DFT results

| Formula | Symmetry | lab value | Theory | Remark | E_form [eV atom⁻¹] |
|---|---|---|---|---|---|
| CuSbSe2 | P3m1 | CuSbSe2 (Pnma): formation enthalpy = -98.49 kJ/mol, or -0.2552 eV/atom (powder, 298 K, EMF) | PET-OMAD-S (machine-learned potential) | - | 0.01 |
| orthorhombic TiZr5N6 | Pmmm | - | revPBE | doubtful: it includes the strain energy of another functional's geometry | -1.76 |
| trigonal AlScCu2O4 | P-3m1 | - | DFT (LDA) | - | -2.42 |
| trigonal Sn2SSeTe2 | P3m1 | - | MS2 | doubtful: it includes the strain energy of another functional's geometry | -0.21 |
| rhombohedral yttrium sesquioxide | R-3c | Y2O3 (C): formation enthalpy = -1905.3 kJ/mol (298 K) | DFT (LDA) | - | -3.89 |
| monoclinic Al4SnCdO8 | C2/m | - | SevenNet-l3i5 (machine-learned potential) | - | -2.11 |
| rhombohedral ZrHf2CN | R3m | - | DFT (r2SCAN) | - | -1.24 |
| rhombohedral cesium dichloroiodate | R-3m | formation enthalpy = -511 kJ/mol, or -1.324 eV/atom (powder, reaction calorimetry with aqueous silver nitrate) | DFT (PBEsol) | - | -1.27 |
| tetragonal LaCa2GeP | P4mm | - | LAK | - | -0.56 |
| orthorhombic ScB7N8 | Amm2 | - | PET-OMAD-S+D3(BJ) (machine-learned potential) | - | -1.05 |
| SrAlGe | P-6m2 | - | MACE-MPA-0 (machine-learned potential) | - | -0.47 |
| rhombohedral Zn3CdO4 | R3m | - | DFT (PBE) | - | -1.29 |
| trigonal SnVS4 | P3m1 | - | r²SCAN+rVV10 | doubtful: it includes the strain energy of another functional's geometry | -0.76 |
| hexagonal MoW3S8 | P-6m2 | - | DFT (r2SCAN) | doubtful: it includes the strain energy of another functional's geometry | -0.92 |
| orthorhombic CuSbF2Br2 | Pmn21 | - | SevenNet-l3i5+D3(BJ) (machine-learned potential) | - | -1.22 |
| orthorhombic NiPdPtFe | Pmmm | - | MACE-MPA-0 (machine-learned potential) | - | -0.14 |
| trigonal Sn3Se2Te | P-3m1 | - | DFT (PBE) | - | -0.38 |
| hexagonal LiAu | P63/mmc | - | PBE+D3(BJ) | - | -0.36 |
| monoclinic lanthanum yttriate | P21/m | - | DFT (PBE) | - | -3.48 |
| orthorhombic CuPrEuS3 | Pnma | - | PBE+U | - | -1.90 |
| Sn2PbP2 | P-4m2 | - | DFT (PBE) | - | 0.11 |
| orthorhombic BiLiTeO6 | Imma | - | r²SCAN+rVV10 | - | -1.13 |
| CuSn2SbBr8 | P4mm | - | DFT (PBE) | doubtful: it includes the strain energy of another functional's geometry | -0.49 |
| cubic BiRuO3 | Pm-3m | - | DFT (PBE) | doubtful | -0.65 |
| tetragonal WHfO5 | I4mm | - | DFT (PBE) | - | -2.57 |
| hexagonal GaHf4N3 | P63/mmc | - | PET-OMat-S (machine-learned potential) | - | -1.49 |
| InPb2NbO6 | P4/mmm | - | DFT (PBEsol) | - | -1.81 |
| monoclinic SnCd3In2O8 | Cm | - | SevenNet-0 (machine-learned potential) | - | -1.33 |
| tetragonal Ga3Ni9C | P4/mmm | - | DFT (PBE) | - | -0.24 |
| monoclinic Ge4SSe3 | Pm | - | rev-vdW-DF2 | - | -0.28 |
| monoclinic LiAsBr4 | C2/m | - | PBE+D3(BJ) | - | -1.01 |
| tetragonal yttrium monoaluminate | I4/mcm | YAlO3 (perovskite, Pnma): formation enthalpy = -1813.4 kJ/mol (298 K) | DFT (PBE) | - | -3.24 |